Calculated properties

r2SCAN+D3(BJ)-ATM predicts that Cu at the Mg position in Cd3Mg2S4Te (I-4m2, no. 119) (Cu doping level: 10%) has a total spin magnetic moment of the cell of 0.956 μB and a largest atomic spin magnetic moment of 0.325 μB.
PBEsol+DMFT predicts that a neutral Si vacancy in TiIrSi (Pnma) (24-atom cell) has a long-time d-shell moment in the paramagnet (maximum over sites) of 0.152 μB and a maximum instantaneous local moment of a d shell of 1.597 μB.
MS1 gives the (10-10) surface of potassium bismuth sulfide (P-3m1, no. 164) (7.0 Å thick film) (remark: doubtful: it includes the strain energy of another functional's geometry) a specific surface energy of 0.26 J m⁻².
DFT-r2SCAN predicts that a neutral La antisite on the Zn site (site 1 of 3) in Ag3InLa2Zn4 (P-4m2, no. 115) (30-atom simulation cell) has an average DOS within approximately ±0.4 eV of the Fermi level of 0.632 states/eV per atom.
PET-MAD-S 1.6 (machine-learned potential) predicts that Al at the Ge position (site 7 of 7) in Ge7Ni3Pt5Si (Pm, no. 6) (1-in-21 replacement) has an energy of substitution of -0.85 eV.
M06-SX predicts that Ga4Al4Te3SeS4 (P3m1) has a computed electronic band gap of 1.82 eV.
DFT-r2SCAN gives Ca4Ge3Pt4Si (R3, no. 146) an average DOS within approximately ±0.4 eV of the Fermi level of 0.268 states/eV per atom, a Voigt–Reuss–Hill shear modulus of 15.39 GPa, an E_VRH of 43.54 GPa, an excess enthalpy over a mechanical mixture of P213 CaPtSi and P213 CaPtGe of -3.117 meV/atom, an isotropic Poisson ratio (VRH) of 0.414 and a speed of sound (longitudinal, polycrystalline) of 3.764 km s⁻¹.
SevenNet-l3i5 (machine-learned potential) gives AuCu3Ir2Ni10 (Pmmm, no. 47) a transverse elastic wave velocity in the polycrystal of 2.396 km s⁻¹ and a ΘD (elastic) of 350.8 K.
AM05 gives the (100) surface of OSb2Sr4 (I4mm, no. 107) (4.9 Å thick film) an electron affinity χ of 0.30 eV.
revTPSS gives the (100) surface of BO2SeY (Cmc21, no. 36) (11.2 Å thick film) an electron affinity χ of 2.32 eV.
MACE-MPA-0 (machine-learned potential) gives S at the O position (2-fold site) in pyrochlore indium germanate (1-in-28 replacement) an energy of substitution of 3.50 eV.
BEEF-vdW gives a neutral Al vacancy (5-fold site) in Sr3Al11 (Immm) (42-atom cell) an average DOS within approximately ±0.4 eV of the Fermi level of 0.408 states/eV per atom.
MACE-MPA-0 (machine-learned potential) predicts that Pb at the Ir position in double perovskite Ba2IrLuO6 (1-in-4 replacement) has an energy of substitution of 0.39 eV.
r2SCAN+SOC gives the (010) surface of Rh6ScZr5 (Cmmm, no. 65) (20.7 Å thick film) an average DOS within approximately ±0.2 eV of the Fermi level of 0.742 states/eV per atom.
r2SCAN+rVV10 gives Co2MnSe6 (C2/m, no. 12) an enthalpy of formation of -0.44 eV atom⁻¹.
WC gives IrTi (Cmcm, no. 63) an average DOS within approximately ±0.4 eV of the Fermi level of 0.802 states/eV per atom.
DFT-HSE06 predicts that V4Mo2MnFe (Pmm2) has an enthalpy of formation of 0.16 eV atom⁻¹.
DFT-HSE06 gives the (11-20) surface of W3MoC4 (P-6m2) (5.8 Å film) an average DOS within approximately ±0.2 eV of the Fermi level of 0.445 states/eV per atom.
SOGGA predicts that the (110) surface of Ir4NiW5 (P4/mmm, no. 123) (7.7 Å thick film) (remark: doubtful: it includes the strain energy of another functional's geometry) has a specific surface energy of 3.86 J m⁻².
N12 gives AlTe2Y6 (P-62m, no. 189) (remark: doubtful: it includes the strain energy of another functional's geometry) an enthalpy of formation of -0.66 eV atom⁻¹.
HSE06+D3(BJ) gives a neutral Sb-site vacancy (site 4 of 5) in InSb5Te9 (P3m1, no. 156) (45-atom simulation cell) a computed width of the largest electronic gap close to EF of 0.348 eV and a computed highest occupied to lowest unoccupied eigenvalue gap of 0.000 eV.
As measured, undoped LaScO3 (Pnma) has a band gap of 6.0 eV (onset of optical conductivity). DFT-HSE06 predicts that Hf at the Sc position in orthorhombic lanthanum scandate (Pnma, no. 62) (1-in-8 replacement) has a computed width of the largest electronic gap close to EF of 5.686 eV and a computed highest occupied to lowest unoccupied eigenvalue gap of 0.000 eV.
PBEsol+D4 predicts that the (100) surface of PSU (P4/nmm, no. 129) (9.3 Å thick film) has an average DOS within approximately ±0.2 eV of the Fermi level of 1.781 states/eV per atom, a spin polarisation in the vicinity of the Fermi level of 78.22 % and a largest atomic spin magnetic moment of 1.925 μB.
HSE03 gives the (010) surface of HgMgSe2 (Cm, no. 8) (8.6 Å thick film) an electron affinity χ of 4.17 eV.